C14 ZrOs2, (0001) plane strained biaxially by +2.4% / WC / theoretical bandgap: 0.00 eV; vs measured: unstrained ZrOs2 (P63/mmc): band gap 0 eV (a metal, no gap)
In2GaScAs4 (P3m1) / PBEsol (remark: doubtful: the gap is so narrow that the bands may be inverted) / electron effective mass m*: 0.05 mₑ
SnGe2SiO8 (P2/m), (001) plane strained biaxially by +0.5% / PBEsol / softest optical mode frequency at q = 0 (negative if unstable): 142.5 1/cm / relative permittivity ε_r (electronic contribution, averaged over directions): 4.285 / n_avg (long-wavelength limit, mean over directions): 2.070
ordered Ta0.6Nb0.4C (R-3m) / PBEsol / density of electronic states g(E) within roughly 0.2 eV on either side of the Fermi level: 0.328 states/eV per atom
Pb8S2Se3Te3 (Pmm2), +2% uniaxial strain along [001], other dimensions held / HSE06@PBE / theoretical E_g (direct): 1.024 eV
CoAgSi2 (Pmn21) / r2SCAN / formation energy from the elements: 0.13 eV atom⁻¹
YAl2Si2 (P-3m1), at 6 GPa / PBEsol / a-axis lattice constant: 4.088 Å / cell length c: 6.361 Å / crystal density: 3.590 g/cm³ / average nearest-neighbour interatomic distance: 2.530 Å / shortest Al–neighbor distance in the first coordination shell: 2.447 Å / maximum distance from Al to its first-shell neighbors: 2.482 Å; vs measured: YAl2Si2 (P-3m1) at ambient pressure: a = 4.195, c = 6.581 Å (diffraction)
B1 aluminum nitride / r2SCAN / volume: 8.3 Å³/atom; vs measured: AlN (P63mc): volume 10.43 Å³/atom (diffraction)
Sn3SiGe5C9 (P31m), (0001) plane strained biaxially by +1% / PBEsol+D3(BJ) / theoretical bandgap: 1.17 eV
Li3SrScTe4 (P-43m) / PBE / theoretical bandgap: 1.99 eV
Ti3MoCo8 (R3m) / PET-OMat-S (machine-learned potential) (remark: without LO-TO splitting) / top zone-centre optical mode: 371 1/cm
3R-MoSSe / GFN1-xTB (tight binding) (remark: doubtful: it relaxed to a cell whose proportions differ from the given one's by over 8%) / volume: 18.6 Å³/atom
ordered Hf0.5Ti0.5N (P-6m2) / PBE / a-axis lattice constant: 3.058 Å / cell length c: 5.281 Å / crystal density: 9.877 g/cm³ / average nearest-neighbour interatomic distance: 2.191 Å
ordered CdS0.5Se0.5 (P3m1), +3% biaxial strain in (11-20), no Poisson relaxation / Stillinger-Weber (force field) / elastic strain energy: 19.64 meV per atom / mean in-plane stress (negative in compression): 3.804 GPa
KNaBr2 (P-3m1), on the lattice of KAgBr2 / r2SCAN / electron effective mass m*: 0.35 mₑ
BaSrNBr (R3m), -1.2% [0001] uniaxial strain / PBEsol / elastic strain energy: 0.841 meV per atom / applied uniaxial stress (σ > 0 for tension): -0.838 GPa
Pb3S2Se (P-3m1) / MACE-MPA-0 (machine-learned potential) (remark: without LO-TO splitting) / top zone-centre optical mode: 253 1/cm
NiFe (P4/nmm), (110) plane strained biaxially by +1% / PET-OMat-S (machine-learned potential) / elastic strain energy: 0.690 meV per atom / mean in-plane stress (negative in compression): 0.949 GPa
GeSb2Se4 (R3m) / PET-OMAD-S (machine-learned potential) (remark: doubtful: it includes the strain energy of another functional's geometry) / formation energy from the elements: -0.23 eV atom⁻¹
LiPb2O6I (Fm-3m) / PBE / electron effective mass m*: 0.87 mₑ
FeAlO3 (R32), P = 2 GPa / HSE03 / net magnetic moment μ: 0.00 Bohr magnetons per atom; vs measured: FeAlO3 (orthorhombic, Pna21) at ambient pressure: saturation moment per atom 0.08 μB (powder, approximate, spontaneous magnetization per Fe)
Sc2In (P63/mmc) / r2SCAN / volume: 23.1 Å³/atom
tetragonal SRO (I4/mcm), (100) plane strained biaxially by -0.8% / PBE / net magnetic moment μ: 0.36 Bohr magnetons per atom; vs measured: unstrained SrRuO3 (GdFeO3-type orthorhombic perovskite, Pnma): saturation moment per atom 0.32 μB (approximate)
Ta4TiS10, sheet / PBE / work function Φ: 5.93 eV
FeCoB (Cm), -0.8% [010] uniaxial strain / PBEsol / net magnetic moment μ: 0.93 Bohr magnetons per atom
Ca5CdO6 (Cm), +1.5% [100] uniaxial strain / PBEsol / volume: 16.0 Å³/atom
HfTiZr2O8 (I-42m) / PBEsol / theoretical E_g (direct): 3.543 eV
Ba6GeSnO2 (P4/mmm) / SevenNet-0 (machine-learned potential) / isotropic shear modulus μ (Hill approximation): 15.99 GPa / Hill Young's modulus E_H: 42.03 GPa / elastic modulus C11: 59.14 GPa / elastic modulus C12: 27.43 GPa / elastic modulus C13: 26.84 GPa / elastic modulus C33: 58.95 GPa
GaAlN2O8 (C2), (001) plane strained biaxially by +0.8% / HSE06@PBE / theoretical E_g (direct): 6.235 eV
Zn2PCl (P3m1) / SevenNet-l3i5+D3(BJ) (machine-learned potential) / softest optical mode frequency at q = 0 (negative if unstable): 59.77 1/cm
WSeTe (P63mc), +1% [11-20] uniaxial strain / PBE+D3(BJ) / average transverse strain: -0.166 %
Al3PAsSb (Imm2) / GW (G0W0 from PBE) / theoretical E_g (direct): 1.863 eV